First-principles data

CrBrI2 (space group No. 38)
functional: DFT-r2SCAN
remark: not the ground state
net magnetic moment μ: 0.75 μB per atom

Pr2Fe2O3Se2 (space group I4/mmm)
functional: SOGGA
net magnetic moment μ: 1.18 μB per atom

FePt3 (space group No. 139), +0.75% equibiaxial strain in (001)
functional: r²SCAN+rVV10
net magnetic moment μ: 1.07 μB per atom
expt.: unstrained Fe0.25Pt0.75 (alloy, Fm-3m): saturation moment per atom 0.94 μB (4.2 K, magnetization)

NbCo2Ir (space group No. 225)
functional: LAK
net magnetic moment μ: 1.16 μB per atom

YNi2O6 (space group No. 162)
functional: WC
net magnetic moment μ: 0.07 μB per atom

Cu2MnTiS4 (space group No. 42)
functional: DFT-PBEsol
net magnetic moment μ: 0.00 μB per atom

Ta2VSnSe8 (space group No. 156)
functional: TM
net magnetic moment μ: 0.09 μB per atom

MnCoPd2Ni2 (space group No. 10), under uniaxial strain of -0.75% in the [010] direction
functional: DFT-HSE06
net magnetic moment μ: 1.52 μB per atom

MoGaOF2 (space group P4/mmm)
functional: vdW-DF-cx
remark: doubtful
net magnetic moment μ: 0.00 μB per atom

MnCu7 (space group I4/mmm)
functional: DFT-PBEsol
net magnetic moment μ: 0.00 μB per atom

CoCu (space group No. 156)
functional: PBEsol+SOC
net magnetic moment μ: 0.77 μB per atom

Pt4PdNi7 (space group No. 2)
functional: DFT-PBEsol
net magnetic moment μ: 0.54 μB per atom